formula & space group & case & theory & remark & result & lab value \\
\hline
RbHgAlF6 & P312 & - & hybrid DFT (HSE06) & - & softest optical mode frequency at q = 0 (negative if unstable) 50.40 cm-1 & - \\
D019 SnTi3 & - & - & DFT-PBEsol & - & softest optical mode frequency at q = 0 (negative if unstable) 79.66 cm-1 & - \\
BIn2Ir2 & Immm & - & HSE12 & - & softest optical mode frequency at q = 0 (negative if unstable) 85.70 cm-1 & - \\
Au3CuAg2 & C2/m & +3% uniaxial strain along [010] & DFT-PBEsol & - & softest optical mode frequency at q = 0 (negative if unstable) 63.95 cm-1 & - \\
GaRuY & P-62m & - & PET-OMat-S (machine-learned potential) & - & softest optical mode frequency at q = 0 (negative if unstable) 61.12 cm-1 & - \\
Sr4CdHgAs4 & Cm & - & hybrid DFT (HSE06) & - & softest optical mode frequency at q = 0 (negative if unstable) 48.13 cm-1 & - \\
S2Se4Sn3 & P-3m1 & in the Zr3S2Se4 lattice & rVV10 & - & softest optical mode frequency at q = 0 (negative if unstable) 20.87 cm-1 & - \\
AlGaIr2 & P4/mmm & - & SG4 & - & softest optical mode frequency at q = 0 (negative if unstable) 94.15 cm-1 & - \\
Al3Co & P4/mmm & - & EAM (force field) & - & softest optical mode frequency at q = 0 (negative if unstable) 134.4 cm-1 & - \\
Bi2InTl & I-42d & - & SevenNet-0 (machine-learned potential) & - & softest optical mode frequency at q = 0 (negative if unstable) 32.08 cm-1 & - \\
ScSi2 & P6/mmm & on the lattice of YSi2 & DFT (r2SCAN) & - & softest optical mode frequency at q = 0 (negative if unstable) 40.48 cm-1 & - \\
Hg3Te5Zn2 & I-4m2 & - & DFT (r2SCAN) & doubtful: two programs disagree under PBEsol & softest optical mode frequency at q = 0 (negative if unstable) 16.56 cm-1 & - \\
Ge4SiSn & Imm2 & - & hybrid DFT (HSE06) & - & softest optical mode frequency at q = 0 (negative if unstable) 66.43 cm-1 & - \\
AlGaN2 & R3m & +1% biaxial strain parallel to (0001) & DFT-PBEsol & - & softest optical mode frequency at q = 0 (negative if unstable) 176.9 cm-1; lattice thermal conductivity at 300 K, averaged over x, y and z 129.4 W m⁻¹ K⁻¹; lattice thermal conductivity κ⊥ (normal to c) at 300 K 145.4 W m⁻¹ K⁻¹; lattice thermal conductivity parallel to c (300 K) 97.30 W m⁻¹ K⁻¹; directionally averaged lattice thermal conductivity at 300 K without isotope scattering 138.4 W m⁻¹ K⁻¹ & - \\
AsO2Y2 & I4/mmm & - & WC & - & softest optical mode frequency at q = 0 (negative if unstable) 71.21 cm-1 & - \\
B19 TiPd & Pmma & +1.12% shear strain between [001] and [100] & DFT (r2SCAN) & - & softest optical mode frequency at q = 0 (negative if unstable) 78.65 cm-1 & - \\
RbPbH2 & C2 & - & MACE-MPA-0 (machine-learned potential) & - & softest optical mode frequency at q = 0 (negative if unstable) 33.26 cm-1 & - \\
AlCo2Si2 & P-3m1 & - & optPBE-vdW & - & softest optical mode frequency at q = 0 (negative if unstable) 194.1 cm-1 & - \\
Zr2TiPt & P4/mmm & on the lattice of Zr2TiNi & EAM (force field) & - & softest optical mode frequency at q = 0 (negative if unstable) 123.2 cm-1 & - \\
Bi2Se2Te & I4/mmm & - & HISS & - & softest optical mode frequency at q = 0 (negative if unstable) -72.00 cm-1 & - \\
GeLa2Pd2 & Immm & - & DFT-PBEsol & - & softest optical mode frequency at q = 0 (negative if unstable) 81.92 cm-1; e-ph coupling constant 0.274; mean free path le of conduction electrons at 300 K 7.622 nm & - \\
CeHIO & R-3m & - & rVV10 & - & softest optical mode frequency at q = 0 (negative if unstable) 45.58 cm-1 & - \\
LiGaO2 & I41/amd & - & DFT-PBEsol & - & softest optical mode frequency at q = 0 (negative if unstable) 172.8 cm-1; lattice thermal conductivity at 300 K, averaged over x, y and z 8.768 W m⁻¹ K⁻¹; lattice thermal conductivity κ⊥ (normal to c) at 300 K 8.877 W m⁻¹ K⁻¹; directionally averaged lattice thermal conductivity at 300 K without isotope scattering 8.805 W m⁻¹ K⁻¹ & LiGaO2 (Pna21): thermal conductivity = 17 W/(m K) (single crystal, 295 K, 3-omega) \\
GaGePt2Sr2 & P4mm & - & SevenNet-l3i5 (machine-learned potential) & doubtful: it relaxed to a cell whose proportions differ from the given one's by over 8% & softest optical mode frequency at q = 0 (negative if unstable) 54.42 cm-1 & - \\
PdSe2 & Pa-3 & at 16 GPa & DFT (r2SCAN) & - & softest optical mode frequency at q = 0 (negative if unstable) 58.35 cm-1 & - \\
Rb6SSeTe2 & P3 & - & PET-MAD-S 1.6 (machine-learned potential) & - & softest optical mode frequency at q = 0 (negative if unstable) 49.70 cm-1 & - \\
HfS2Te2W & P3m1 & - & rVV10 & - & softest optical mode frequency at q = 0 (negative if unstable) 19.11 cm-1 & - \\
CdZnTe2 & R3m & +2.25% shear strain between [1-100] and [0001] & DFT-PBEsol & - & softest optical mode frequency at q = 0 (negative if unstable) 32.55 cm-1 & - \\
AsCoO4 & C2/m & +2.4% biaxial strain parallel to (100) & rVV10 & - & softest optical mode frequency at q = 0 (negative if unstable) 190.2 cm-1 & - \\
Cl6InPbSc & P312 & in the ScInPbBr6 lattice & DFT (r2SCAN) & - & softest optical mode frequency at q = 0 (negative if unstable) -29.45 cm-1 & - \\
Sr3TiAl2O9 & P-3m1 & +0.5% biaxial strain in the (0001) plane & DFT-PBEsol & - & softest optical mode frequency at q = 0 (negative if unstable) 125.4 cm-1 & - \\
InTe & R-3m & - & rVV10 & - & softest optical mode frequency at q = 0 (negative if unstable) 32.18 cm-1 & - \\